Compound & Symmetry & System & experimental value & Functional & Remark & Result \\
\hline
ordered FrBr$_{0.8}$I$_{0.2}$(100) slab & Immm, orthorhombic & 7.9-Å-thick slab & - & r²SCAN+D3(BJ) & - & calculated direct band gap 3.817 eV \\
Al$_2$BaTe$_4$(101) slab & P4/nbm, tetragonal & 13.1-Å-thick slab & - & DFT (r2SCAN) & - & valence band maximum below the vacuum level 5.55 eV \\
Au$_3$In$_8$Pd$_2$ & Cmmm, orthorhombic & - & - & DFT (LDA) & - & mean density of states in a window of roughly ±0.4 eV centred on E$_F$ 0.367 states/eV per atom \\
Bi$_2$Ni(110) slab & Pa$\bar{3}$, cubic & 9.2-Å-thick slab & - & DFT-PBEsol & - & surface energy per unit area 0.59 J m-2 \\
Sc2SbSe & R-3m & (11-20) surface, 9.9 Å film & - & DFT (LDA) & - & mean density of states in a window of roughly ±0.2 eV centred on E$_F$ 0.520 states/eV per atom \\
Ag$_2$Br$_4$Pb(010) slab & C2/m, monoclinic & 11.2-Å-thick slab & - & DFT (LDA) & - & valence band maximum below the vacuum level 6.09 eV \\
CuS$_2$Se$_3$Y$_6$(010) slab & C2/m, monoclinic & 5.9-Å-thick slab & - & HISS & - & work function Φ 2.62 eV \\
BaSrIn & F-43m & (110) surface, 11.5 Å film & - & r²SCAN+SOC & - & work function Φ 2.70 eV \\
As$_2$BiCd$_2$O$_{10}$Sb & P1, triclinic & - & - & DFT-PBEsol & - & volume 14.3 Å³/atom \\
LaAuS2 & Pmma & neutral Au vacancy, 32-atom cell, from the pure elements & - & DFT (r2SCAN) & - & defect formation energy 1.18 eV \\
GeSi$_5$VW$_2$(100) slab & Fmm2, orthorhombic & 6.8-Å-thick slab & - & HISS & doubtful: it includes the strain energy of another functional's geometry & surface energy per unit area 2.24 J m-2 \\
Ag4Cu & Cmcm & (100) surface, 7.9 Å film & - & hybrid DFT (HSE06) & doubtful & mean density of states in a window of roughly ±0.2 eV centred on E$_F$ 0.207 states/eV per atom \\
SeZn(100) slab & Pmmn, orthorhombic & 6.0-Å-thick slab & SeZn (F-43m): surface energy 0.6 J/m² ((110) face, fracture energy, fracture experiments) & DFT-PBEsol & - & surface energy per unit area 0.39 J m-2 \\
MnTa2F12 & - & sheet & - & optB88-vdW & - & largest single-site spin moment (m$_{max}$) 4.601 μ_B \\
spinel S$_2$Ti & - & Si$_{\mathrm{Ti}}$, substitution level 1/16 & - & DFT (r2SCAN) & - & ΔE$_{sub}$ 3.13 eV \\
Hf4InGaN2 & P-6m2 & - & - & MS-B86bl & - & mean density of states in a window of roughly ±0.2 eV centred on E$_F$ 0.300 states/eV per atom \\
Nb3Mo3Al2C4 & P3m1 & neutral Nb vacancy (site 1 of 3), 48-atom cell & - & r²SCAN-L & doubtful: the cells may differ in a second way, such as a distortion that only some of them made, so their differences needn't come from the stated change & mean density of states in a window of roughly ±0.4 eV centred on E$_F$ 0.483 states/eV per atom \\
Bi$_2$Se$_3$ & R$\bar{3}$c, rhombohedral & Bi$_{\mathrm{Se}}^{×}$, 30-atom supercell & - & DFT (r2SCAN) & doubtful: the moment doesn't fit the electron count, so bands are partly filled on this k-mesh & total magnetic moment per cell 0.753 μ_B; largest single-site spin moment (m$_{max}$) 0.178 μ_B \\
Nb7Pt & R-3m & Pd substituting for Pt, 1 in 4 & - & PET-OMat-S (machine-learned potential) & - & ΔE$_{sub}$ 0.84 eV \\
Fe$_{12}$O$_{19}$Sr & P6$_3$/mmc, hexagonal & V$_{\mathrm{Fe}}^{×}$ (site 1 of 5), 64-atom supercell & - & HSE03 & doubtful: the run may have ended in a false, metastable or unconverged electronic or spin state & total magnetic moment per cell 100 μ_B; largest single-site spin moment (m$_{max}$) 4.202 μ_B \\
Pd$_3$Te$_2$(010) slab & Ibam, orthorhombic & 16.4-Å-thick slab & - & HSE12 & - & mean density of states in a window of roughly ±0.2 eV centred on E$_F$ 0.442 states/eV per atom \\
Mg2HfPt3 & P-3m1 & (10-10) surface, 11.8 Å film & - & SevenNet-l3i5 (machine-learned potential) & - & surface energy per unit area 1.16 J m-2 \\
AgBiCu$_4$ & F$\bar{4}$3m, cubic & - & - & DFT (r2SCAN) & doubtful & mean density of states in a window of roughly ±0.4 eV centred on E$_F$ 0.220 states/eV per atom \\
rhombohedral Ba$_2$BiO$_6$Ta & - & Ge$_{\mathrm{Ta}}$, substitution level 1/4 & Ba2BiO6Ta (R-3): band gap 3.2 eV (film, 40 nm, optical absorption) & DFT-PBEsol & - & calculated largest energy gap near the Fermi level 1.514 eV; calculated energy gap between occupied and unoccupied states 0.000 eV \\
B$_2$F$_8$Sr & C2/m, monoclinic & Si$_{\mathrm{B}}$, substitution level 1/8 & - & DFT (r2SCAN) & - & total magnetic moment per cell 1 μ_B; largest single-site spin moment (m$_{max}$) 0.160 μ_B \\
WMoS2Se2 & Pmc21 & sheet, 1 layer & - & r²SCAN+rVV10 & - & valence band maximum below the vacuum level 5.71 eV \\
FeW$_3$ & Fm$\bar{3}$m, cubic & Ni$_{\mathrm{W}}$ (next to 8 W), substitution level 1/24 & - & DFT-PBEsol & - & mean density of states in a window of roughly ±0.4 eV centred on E$_F$ 0.811 states/eV per atom; spin polarization P close to the Fermi level 24.01 %; total magnetic moment per cell 14.57 μ_B; largest single-site spin moment (m$_{max}$) 1.828 μ_B \\
Pd$_2$Pt$_3$Zn$_4$(11$\bar{2}$0) slab & P$\bar{3}$m1, trigonal & 4.3-Å-thick slab & - & hybrid DFT (HSE06) & doubtful: it includes the strain energy of another functional's geometry & surface energy per unit area 1.40 J m-2 \\
ordered Sb$_2$S$_{1.5}$Te$_{1.5}$ & P2/m, monoclinic & - & - & rVV10 & - & shear modulus (VRH average) 18.92 GPa; Hill-averaged Young's modulus 48.00 GPa; Hill-averaged Poisson ratio 0.268 \\
GaMn$_2$Rh & F$\bar{4}$3m, cubic & - & - & DFT-PBEsol & not the ground state & largest single-site spin moment (m$_{max}$) 3.167 μ_B \\
ordered BaSb$_{0.75}$As$_{0.25}$ & P1, triclinic & - & - & PET-OMat-S (machine-learned potential) & - & heat of formation -0.93 eV/atom \\
Cd$_2$OS(110) slab & I$\bar{4}$2d, tetragonal & 7.7-Å-thick slab & - & DFT (LDA) & doubtful: it includes the strain energy of another functional's geometry & surface energy per unit area 0.65 J m-2 \\